{"compound": "NaMg5Nb5O21S", "space_group": "P1", "method": "r²SCANh", "theoretical minimum direct band gap [eV]": 5.11, "D_calc [g cm⁻³]": 3.84, "energy relative to competing phases [meV per atom]": 86}
{"compound": "NASICON-type TlTi2P3O12", "method": "HSE", "theoretical minimum direct band gap [eV]": 4.14, "D_calc [g cm⁻³]": 4.10, "energy relative to competing phases [meV per atom]": -20}
{"compound": "Na2TiGeO5", "space_group": "P4/nmm", "method": "HSE", "theoretical minimum direct band gap [eV]": 5.51}
{"compound": "Al3GaO6", "space_group": "Pna2_1", "method": "HSE", "theoretical minimum direct band gap [eV]": 5.93, "D_calc [g cm⁻³]": 4.46, "energy relative to competing phases [meV per atom]": 20, "expt.": "Al3GaO6 (alloy, R-3c): band gap = 7.88 eV (film, XPS energy-loss onset)"}
{"compound": "Li2Na3KSb2", "space_group": "R-3m", "method": "HSE", "theoretical minimum direct band gap [eV]": 1.76}
{"compound": "IrSc2O6", "space_group": "P4_2/mnm", "method": "HSE", "theoretical minimum direct band gap [eV]": 1.58}
{"compound": "LaMn2SiN", "space_group": "Cmcm", "method": "HSE", "theoretical minimum direct band gap [eV]": 0.14}
{"compound": "Bi2GeMoO8", "space_group": "P21/m", "method": "HSE", "theoretical minimum direct band gap [eV]": 4.32}
{"compound": "MoBTe3", "space_group": "P-3m1", "method": "HSE", "theoretical minimum direct band gap [eV]": 1.42, "theoretical E_g (with SOC) [eV]": 1.17}
{"compound": "ZnSrOTe", "space_group": "P6_3mc", "method": "HSEsol", "theoretical minimum direct band gap [eV]": 2.85, "theoretical E_g (with SOC) [eV]": 2.55, "D_calc [g cm⁻³]": 5.40, "energy relative to competing phases [meV per atom]": 11}
{"compound": "Zn3BN3", "space_group": "P63/m", "method": "HSE", "theoretical minimum direct band gap [eV]": 2.89}
{"compound": "In2PtO4", "space_group": "P2_1/c", "method": "HSE", "theoretical minimum direct band gap [eV]": 2.32, "theoretical E_g (with SOC) [eV]": 1.17}